Simulation summary

Q: What does BEEF-vdW give for Al5CoNi2 [No. 44]?
A: The calculated Eg is 0.00 eV.

Q: What does GGA-PBEsol give for YGaN2 [P3m1]?
A: The total (electronic + ionic) dielectric constant is 13.2.

Task: estimate the HSE03 result for ScHI2 [R3m] (+4.5% shear strain between [1-100] and [0001]).
Answer: calculated direct band gap 3.115 eV and harmonic average of the effective mass of holes over crystal directions 0.819 m0

Q: What does DFT-LDA give for anti-NiAs-type NbN (at 1.5 GPa, started as NiAs type)?
A: The electronic density of states near the Fermi level (within about 0.2 eV) is 0.299 states/eV per atom and the avg. Fermi velocity vF is 4.623 10⁵ m/s.

Q: What does PBEsol+SOC give for Ce2FeO4 [I4/mmm]?
A: The net magnetization is 0.51 Bohr magnetons per atom.

Task: estimate the GGA-PBEsol result for Fe3CrTe4 [No. 215] (-2% biaxial strain in the (001) plane).
Answer: mean atomic volume 22.0 Å³/atom

Q: What does GGA-PBEsol give for BiNaS2 [No. 166] (started as P-3m1)?
A: The total (electronic + ionic) dielectric constant is 39.2.

Q: What does PBEsol+SOC give for Al3Ir6Y2B [No. 187]?
A: The electronic density of states near the Fermi level (within about 0.4 eV) is 0.531 states/eV per atom.

Q: What does HISS+SOC give for C6FI2N3O6 [C2]?
A: The calculated Eg is 2.95 eV.

Q: What does r2SCAN+D3(BJ) give for CS2 [No. 64] (remark: doubtful)?
A: The electron effective mass m* is 1.08 m0.

Q: What does r2SCAN meta-GGA give for CdCu2GeS2Te2 [No. 42] (+0.75% uniaxial strain along [001])?
A: The E_strained − E_unstrained is 0.162 meV/atom and the uniaxial normal stress (compression negative) is 0.336 GPa.

Task: estimate the GGA-PBEsol result for HfZrMoTiO8 [P222] (+0.8% uniaxial strain along [010]).
Answer: mean atomic volume 10.5 Å³/atom

Task: estimate the DFT-LDA result for ordered Pt2Ge0.5Si0.5 [No. 123].
Answer: electronic density of states near the Fermi level (within about 0.2 eV) 0.265 states/eV per atom

Q: What does GGA-PBEsol give for In3Sc4N7 [No. 139] (-1% biaxial strain in the (001) plane)?
A: The mean atomic volume is 11.7 Å³/atom.

Q: What does HSE06 hybrid DFT give for CdPb4Se5 [No. 139]?
A: The calculated direct band gap is 1.101 eV and the median energy of optical excitations is 3.163 eV.

Task: estimate the HSE06 hybrid DFT result for Rh6Sc2B [No. 225].
Answer: electronic density of states near the Fermi level (within about 0.2 eV) 0.416 states/eV per atom

Task: estimate the r2SCAN+SOC result for PbV [No. 198].
Answer: mean atomic volume 19.1 Å³/atom

Q: What does GGA-PBEsol give for Hf3SiO8 [No. 121]?
A: The electron effective mass m* is 1.38 m0.

Task: estimate the BEEF-vdW result for C3H6NSb [C2/c] (at 4 GPa).
Answer: mean atomic volume 10.4 Å³/atom
As measured, C3H6NSb (C2/c) at ambient pressure has a volume of 12.48 Å³/atom (173 K, diffraction).

Task: estimate the GGA-PBEsol result for MgNiGa5 [P4/mmm].
Answer: elastic stiffness c33 97.77 GPa, elastic stiffness c44 5.13 GPa and Poisson's ratio (Voigt–Reuss–Hill average) 0.416

Task: estimate the PBEsol+DMFT result for VSn2Se4Te2 [No. 156].
Answer: largest screened d-shell local moment in the paramagnetic phase 1.024 Bohr magnetons, largest equal-time local magnetic moment of any d shell 2.213 Bohr magnetons and quasiparticle mass enhancement factor m*/mb 1.501

Task: estimate the HSE06 hybrid DFT result for Mg2CdS2Te [Cmc21] (+1.5% biaxial strain in the (001) plane).
Answer: unit-cell edge length a 12.97 Å, b-axis lattice constant 7.395 Å, lattice parameter c 6.747 Å, mass density 3.620 g/cc, average nearest-neighbor distance ⟨dNN⟩ 2.546 Å and minimum first-shell coordination distance d_min of Te 2.808 Å

Task: estimate the HSE06 hybrid DFT result for Mn2B3 [Cmcm] (no spin).
Answer: calculated Eg 0.00 eV

Task: estimate the PET-OMat-S (machine-learned potential) result for C11b MoGe2 (-1.2% biaxial strain in the (100) plane).
Answer: E_strained − E_unstrained 4.587 meV/atom and mean in-plane normal stress in the tension-positive convention -4.055 GPa

Q: What does r2SCAN+rVV10 give for Ge3Bi2Se6 [No. 160] (at 1.5 GPa)?
A: The unit-cell edge length a is 3.933 Å, the lattice parameter c is 60.61 Å, the mass density is 6.810 g/cc, the average nearest-neighbor distance ⟨dNN⟩ is 2.730 Å, the minimum first-shell coordination distance d_min of Se is 2.598 Å and the first-shell Se bond distance (max.) is 3.094 Å.

Q: What does GGA-PBEsol give for Ti2Hf5N3 [No. 166]?
A: The electronic density of states near the Fermi level (within about 0.2 eV) is 0.663 states/eV per atom.

Task: estimate the r2SCAN meta-GGA result for TaSrBr7 [No. 11].
Answer: mean atomic volume 40.4 Å³/atom

Task: estimate the PET-OMat-S (machine-learned potential) result for cubic AlSb.
Answer: calculated Vickers hardness (empirical relation) 4.286 GPa, vL (polycrystal) 4.618 km s⁻¹, vt (polycrystal) 2.636 km s⁻¹ and θD from elastic constants 280.0 K
As measured, AlSb (F-43m) has a Knoop hardness of 3.92 GPa, a longitudinal speed of sound of 4.85 km/s (298 K), a transverse speed of sound of 2.84 km/s and a Debye temperature of 292 K.

Q: What does PET-OMAD-S (machine-learned potential) give for B3AlSb4 [No. 38]?
A: The mean atomic volume is 20.5 Å³/atom.

Task: estimate the MACE-MPA-0 (machine-learned potential) result for Ga2Co4NbMg [No. 123] (remark: without LO-TO splitting).
Answer: maximum zone-center phonon frequency (no LO-TO splitting) 312 cm⁻¹

Task: estimate the GW (G0W0@PBEsol) result for Ga2TeSe [P63mc] (+1.6% biaxial strain in the (0001) plane).
Answer: calculated direct band gap 0.550 eV
In the lab, GaTe0.5Se0.5 (alloy, monoclinic, C2/m) shows a band gap of 1.8 eV (nanostructure, photoluminescence).

Q: What does HSE06 hybrid DFT give for Sc2SbPO6 [R3m]?
A: The enthalpy of formation is -2.60 eV per atom.